TiNbGe2Si2 [C2], +1% uniaxial strain along [100]
functional: GGA-PBEsol
cell volume per atom: 15.0 Å³ per atom

ordered InAs0.75P0.25 [P-43m], +0.75% uniaxial strain along [001]
functional: GFN1-xTB (tight binding)
cell volume per atom: 27.7 Å³ per atom

wurtzite CuCl, -3% biaxial strain in the (0001) plane
functional: GGA-PBE
cell volume per atom: 19.5 Å³ per atom
measured: unstrained CuCl (P63mc): volume 21.25 Å³/atom (diffraction)

Pt2Pd2GeSi3 [Pm]
functional: GGA-PBE
cell volume per atom: 15.7 Å³ per atom